DFT results

Task: estimate the PBEsol result for YScSbAsO$_{8}$ [I-4m2] (remark: without LO-TO splitting).
Answer: highest zone-center phonon 871 cm⁻¹

Q: What does HSE06 give for Ga$_{2}$Al$_{2}$P$_{3}$As [P3m1] (fixed Ga$_{2}$Al$_{2}$P$_{3}$Sb cell) (remark: without LO-TO splitting)?
A: The highest zone-center phonon is 425 cm⁻¹.

Q: What does HSE06 give for monoclinic Ag$_{2}$CO$_{3}$ (sheared by +0.75% between the [001] and [010] axes) (remark: without LO-TO splitting)?
A: The highest zone-center phonon is 1560 cm⁻¹.

Q: What does r²SCAN+D3(BJ) give for N$_{3}$Cl [Cmc2$_{1}$] (remark: without LO-TO splitting)?
A: The highest zone-center phonon is 2177 cm⁻¹.

Task: estimate the GFN1-xTB (tight binding) result for Ti$_{7}$Au [P4/mmm] (remark: without LO-TO splitting).
Answer: highest zone-center phonon 311 cm⁻¹

Task: estimate the PBEsol result for In$_{2}$Se [P-3m1] (remark: without LO-TO splitting).
Answer: highest zone-center phonon 126 cm⁻¹

Q: What does r2SCAN give for CaMgZn$_{2}$In [I-4m2] (fixed CaMgZn$_{2}$Al cell) (remark: without LO-TO splitting)?
A: The highest zone-center phonon is 262 cm⁻¹.

Q: What does r2SCAN give for CsGe2KPd [P-6m2, no. 187] (-1% (10-10) biaxial strain) (remark: without LO-TO splitting)?
A: The highest zone-center phonon is 413 cm⁻¹.

Task: estimate the PBEsol result for wurtzite-derived Zn$_{2}$PN$_{3}$ (ε$_{biax}$ = -2% in the (010) plane) (remark: without LO-TO splitting).
Answer: highest zone-center phonon 996 cm⁻¹

Q: What does rVV10 give for BaBi$_{2}$S$_{4}$ [R-3m] (remark: without LO-TO splitting)?
A: The highest zone-center phonon is 252 cm⁻¹.

Task: estimate the PBEsol result for Rh$_{3}$Zn$_{2}$In [P4/mmm] (remark: without LO-TO splitting).
Answer: highest zone-center phonon 223 cm⁻¹

Task: estimate the r2SCAN result for Cu$_{2}$Zn$_{3}$O$_{5}$ [R3m] (remark: without LO-TO splitting).
Answer: highest zone-center phonon 518 cm⁻¹

Q: What does PBEsol give for Hf$_{6}$Nb$_{2}$MoIn$_{3}$ [Cmmm] (remark: without LO-TO splitting)?
A: The highest zone-center phonon is 195 cm⁻¹.

Q: What does EAM (force field) give for TiFe$_{2}$Co$_{2}$Au [Imm2] (remark: without LO-TO splitting)?
A: The highest zone-center phonon is 419 cm⁻¹.

Q: What does PBEsol give for LaLiBi2 [P4/nmm] (remark: without LO-TO splitting)?
A: The highest zone-center phonon is 354 cm⁻¹.

Q: What does PBEsol give for Nb$_{8}$Ni$_{3}$Ru [C2/m] (ε$_{biax}$ = -1% in the (001) plane) (remark: without LO-TO splitting)?
A: The highest zone-center phonon is 262 cm⁻¹.

Q: What does rVV10 give for B2BrI5 [Pm] (at 8 GPa) (remark: without LO-TO splitting)?
A: The highest zone-center phonon is 734 cm⁻¹.

Task: estimate the EAM (force field) result for Co$_{5}$Al [Cmmm] (remark: without LO-TO splitting).
Answer: highest zone-center phonon 331 cm⁻¹

Q: What does PET-OMat-S (machine-learned potential) give for BaCu2Sb2 [P4/nmm] (remark: without LO-TO splitting)?
A: The highest zone-center phonon is 163 cm⁻¹.

Task: estimate the SevenNet-l3i5 (machine-learned potential) result for BeZnS2 [Pmn21] (remark: without LO-TO splitting).
Answer: highest zone-center phonon 567 cm⁻¹

Q: What does HSE06 give for In$_{3}$GaP$_{3}$As [Amm2] (ε$_{biax}$ = +3% in the (001) plane) (remark: without LO-TO splitting)?
A: The highest zone-center phonon is 327 cm⁻¹.

Task: estimate the PBEsol result for Y$_{2}$Ru$_{3}$Pt [R-3m] (remark: without LO-TO splitting).
Answer: highest zone-center phonon 258 cm⁻¹

Q: What does r2SCAN give for CsRb$_{2}$KF$_{4}$ [Imm2] (remark: without LO-TO splitting)?
A: The highest zone-center phonon is 303 cm⁻¹.

Task: estimate the PET-OMat-S (machine-learned potential) result for WC-type MoP (ε$_{biax}$ = +3% in the (11-20) plane) (remark: without LO-TO splitting).
Answer: highest zone-center phonon 373 cm⁻¹
Experiment gives unstrained MoP (P-6m2) a highest zone-centre phonon of 409 cm⁻¹ (single crystal, Raman at room temperature).